Simulation summary

H4B2O4 (#14) by DFT (PBE) (remark: it relaxed far from the starting structure) -> cell volume per atom 11.5 Å^3/atom [lab value: volume = 8.98 Å³/atom (273 K, diffraction)]
B2 NiAl (Pm-3m), on the r2SCAN structure by RPA -> E_f -0.60 eV/atom [lab value: formation enthalpy = -118.4 kJ/mol (cubic, 298 K)]
NaYTe4O10 (#133) by rev-vdW-DF2 -> E_f -1.67 eV/atom
chalcopyrite CuInS2 (#122) by r2SCAN+D4 (remark: the highest of several in any direction) -> longitudinal optical phonon frequency at the Γ point 344 cm^-1
α-MgH2 (#136) by DFT (PBE) -> calculated Eg (direct) 4.55 eV
BaMnO3 (P63mc) by PBE0 -> cell volume per atom 13.6 Å^3/atom [lab value: BaMnO3 (P63/mmc): volume = 13.54 Å³/atom (diffraction)]
ZnTe (F-43m) by vdW-DF2 (remark: without LO-TO splitting) -> highest-frequency Γ mode without LO–TO splitting 148 cm^-1 [lab value: highest zone-centre phonon = 176.8 cm⁻¹ (inelastic neutron scattering at room temperature)]
CaZn2 (#74) by revPBE -> elastic constant C33 61.2 GPa, elastic constant C44 21.0 GPa, elastic constant C66 15.3 GPa
Mg3(BO3)2 (#58) by revPBE+D3 -> electronic contribution to the dielectric constant 2.88
rock-salt RbCl (#225) by PBE0 -> static dielectric constant κ 5.4 [lab value: static permittivity = 4.95 (B1, at 0.86 MHz)]
zinc-blende BeTe by RPBE -> bulk modulus B0 52 GPa [lab value: bulk modulus = 66.8 GPa (zinc blende (B3), powder, 300 K)]
CsOs2O6 (Fd-3m) by r2SCAN+D3 -> local spin moment on Os 0.64 μB